First-principles data

At the r2SCAN+rVV10 level, ScP3O9 [Cc] shows an incompressibility of 49 GPa. At the r2SCAN+rVV10 level, Cs2Ba2O3 [P21/c] shows an incompressibility of 33 GPa. According to r2SCAN, B1 CaTe has an incompressibility of 40 GPa. As measured, CaTe (Fm-3m) has a bulk modulus of 41.8 GPa (high-pressure X-ray diffraction). According to r2SCAN+rVV10, ordered MgTe0.25Se0.75 [Pmn21] has an incompressibility of 47 GPa. At the r2SCAN level, theta-TaN shows an incompressibility of 361 GPa. As measured, TaN (P-6m2) has a bulk modulus of 369 GPa (powder, synchrotron XRD in a diamond anvil cell to 41 GPa). At the r2SCAN level, chalcopyrite BeGeP2 shows an incompressibility of 91 GPa. According to r2SCAN+rVV10, InAsSe [Pnma] has an incompressibility of 23 GPa. According to r2SCAN, SnCoFe2 [F-43m] has an incompressibility of 154 GPa. At the r2SCAN level, HfSc2N3 [P-3m1] shows an incompressibility of 232 GPa. At the r2SCAN level, GaVTiN [P-3m1] shows an incompressibility of 182 GPa. According to r2SCAN, V4SiSb2 [I4/mcm] has an incompressibility of 89 GPa. At the r2SCAN level, L10 CrPt [P4/mmm] shows an incompressibility of 197 GPa. According to r2SCAN, ZnPt3Sm4 [Pmm2] has an incompressibility of 90 GPa. At the r2SCAN level, MgPdTe [F-43m] shows an incompressibility of 83 GPa. At the r2SCAN+rVV10 level, CaAl2Si2-type Mg2BaAs2 [P-3m1] shows an incompressibility of 51 GPa. At the r2SCAN level, Ba7HfB6O18 [R-3] shows an incompressibility of 60 GPa. At the r2SCAN level, TiLi8O6 [P63cm] shows an incompressibility of 79 GPa. At the r2SCAN level, Al2Ca2SiO7 [P-421m] shows an incompressibility of 113 GPa. In the lab, Al2Ca2SiO7 (alloy, P-421m) shows a bulk modulus of 106.1 GPa (synchrotron X-ray diffraction). At the r2SCAN+rVV10 level, CdHg2S3 [Cc] shows an incompressibility of 62 GPa. At the r2SCAN+rVV10 level, cubic Na3PSe4 [I-43m] shows an incompressibility of 25 GPa. According to r2SCAN+rVV10, MgZr(PO4)2·4H2O [P-1] has an incompressibility of 40 GPa. At the r2SCAN+U level, YCrO3 [Pnma] shows an incompressibility of 207 GPa. In the lab, YCrO3 (Pnma) shows a bulk modulus of 208.4 GPa. At the r2SCAN level, Al3FeSc3Ge2 [P-62m] shows an incompressibility of 103 GPa. At the r2SCAN level, NiBaH3 [P63/mmc] shows an incompressibility of 56 GPa. At the r2SCAN+rVV10 level, SrRbBr3 [Cmcm] shows an incompressibility of 20 GPa. According to r2SCAN, Al2TeSe2 [Cc] has an incompressibility of 31 GPa. At the r2SCAN+rVV10 level, KLi2O3H3 [P21/m] shows an incompressibility of 39 GPa. According to r2SCAN, PdAs2O6 [P-31m] has an incompressibility of 167 GPa. According to r2SCAN, GaZr3O [Cmcm] has an incompressibility of 152 GPa. At the r2SCAN level, La2SiO2 [I4/mmm] (spin-paired calculation) shows an incompressibility of 59 GPa. According to r2SCAN, Ag4Sb2O5 [Pnna] has an incompressibility of 33 GPa. According to r2SCAN, W [P42/mnm] (spin-paired calculation) has an incompressibility of 311 GPa. In experiments on W (Im-3m), the bulk modulus is 311 GPa (293 K).